- wurtzite zinc telluride, P = 1.5 GPa: DFT (PBEsol) (remark: doubtful) lattice thermal conductivity in the c direction at 300 K 17.13 W/(m K); vs lab value: ZnTe (cubic, F-43m) at ambient pressure: thermal conductivity 0.18 W/(cm K), or 18 W/(m K) (300 K)
- wurtzite gallium(III) nitride: DFT (PBEsol) (remark: doubtful) lattice thermal conductivity in the c direction at 300 K 229.8 W/(m K); vs lab value: thermal conductivity 225 W/(m K) (wurtzite, along c, low defect density, natural isotopes)
- cristobalite-like boron phosphate, P = 1.5 GPa: DFT (PBEsol) (remark: doubtful) lattice thermal conductivity in the c direction at 300 K 47.54 W/(m K)
- HfSiC₂ (P3m1), P = 6 GPa: DFT (PBEsol) (remark: doubtful) lattice thermal conductivity in the c direction at 300 K 20.18 W/(m K)
- ScAlN2 (R-3m): DFT (PBEsol) (remark: doubtful) lattice thermal conductivity in the c direction at 300 K 26.02 W/(m K)
- Cd₂SSe (P4̄m2): DFT (PBEsol) (remark: doubtful) lattice thermal conductivity in the c direction at 300 K 8.458 W/(m K)
- layered LCO (R3̄m), ε_biax = -3% in the (101̄0) plane: DFT (PBEsol) (remark: doubtful) lattice thermal conductivity in the c direction at 300 K 10.55 W/(m K); vs lab value: unstrained LiCoO2 (R-3m): thermal conductivity 4 W/(m K) (polycrystal, 280 K, steady-state)
- lithium borocarbide (P6₃/mmc), P = 3 GPa: DFT (PBEsol) (remark: doubtful) lattice thermal conductivity in the c direction at 300 K 25.53 W/(m K)
- CuAu-ordered GaAlN₂: DFT (PBEsol) (remark: doubtful) lattice thermal conductivity in the c direction at 300 K 106.9 W/(m K)
- wurtzite CdTe (P63mc): DFT (PBEsol) (remark: doubtful) lattice thermal conductivity in the c direction at 300 K 5.548 W/(m K); vs lab value: CdTe (F-43m): thermal conductivity 7.5 W/(m K) (300 K)
- O3-NaScO₂, ε_biax = +2% in the (0001) plane: DFT (PBEsol) (remark: doubtful) lattice thermal conductivity in the c direction at 300 K 4.546 W/(m K)
- 2H-YCuO2 (P63/mmc): DFT (PBEsol) (remark: doubtful) lattice thermal conductivity in the c direction at 300 K 19.32 W/(m K)
- CaCd2As2 (P-3m1): DFT (PBEsol) (remark: doubtful) lattice thermal conductivity in the c direction at 300 K 2.051 W/(m K)
- wurtzite magnesium selenide (P6₃mc), P = 4.5 GPa: DFT (PBEsol) (remark: doubtful) lattice thermal conductivity in the c direction at 300 K 8.709 W/(m K)
- Ga2AlAs3 (I-4m2): DFT (PBEsol) (remark: doubtful) lattice thermal conductivity in the c direction at 300 K 21.94 W/(m K)
- rhombohedral BTO, +1.5% [0001] uniaxial strain: DFT (PBEsol) (remark: doubtful) lattice thermal conductivity in the c direction at 300 K 4.849 W/(m K); vs lab value: unstrained BaTiO3 (P4mm): thermal conductivity 4 W/(m K) (along c, 300 K, steady state)
- Al₂BP₃ (I4̄m2): DFT (PBEsol) (remark: doubtful) lattice thermal conductivity in the c direction at 300 K 34.74 W/(m K)
- Ge₅Si (P3m1), ε_biax = +0.75% in the (112̄0) plane: DFT (PBEsol) (remark: doubtful) lattice thermal conductivity in the c direction at 300 K 28.38 W/(m K)
- AlB₂N₂P (I4̄m2), -1.2% [100] uniaxial strain: DFT (PBEsol) (remark: doubtful) lattice thermal conductivity in the c direction at 300 K 59.67 W/(m K)
- AlBAs2 (R3m): DFT (PBEsol) (remark: doubtful) lattice thermal conductivity in the c direction at 300 K 47.36 W/(m K)